DFT results

| compound | space group | theory | bulk modulus K [GPa] | lab value |
|---|---|---|---|---|
| YScAu | Pnma | r²SCAN | 81 | - |
| Sc2CO | R-3m | r²SCAN | 173 | - |
| MnGe | C2/m | r²SCAN | 72 | MnGe (cubic B20, P213): bulk modulus 106 GPa (powder, neutron diffraction under pressure) |
| Al9Zn2La3 | Immm | r²SCAN | 74 | - |
| Al4CoSc | Pmma | r²SCAN | 110 | - |
| HfTiAg | P4/nmm | r²SCAN | 119 | - |
| BiLa4PTe2 | P2/m | r²SCAN+rVV10 | 61 | - |
| ZnRu2Hf | P4/mmm | r²SCAN | 205 | - |
| rhodium triphosphide | Im-3 | r²SCAN | 162 | - |
| Fe6YGe6 | P6/mmm | r²SCAN | 128 | - |
| In3Ga4Ge2 | P-62m | r²SCAN | 54 | - |
| GaPdLa4 | C2/c | r²SCAN | 30 | - |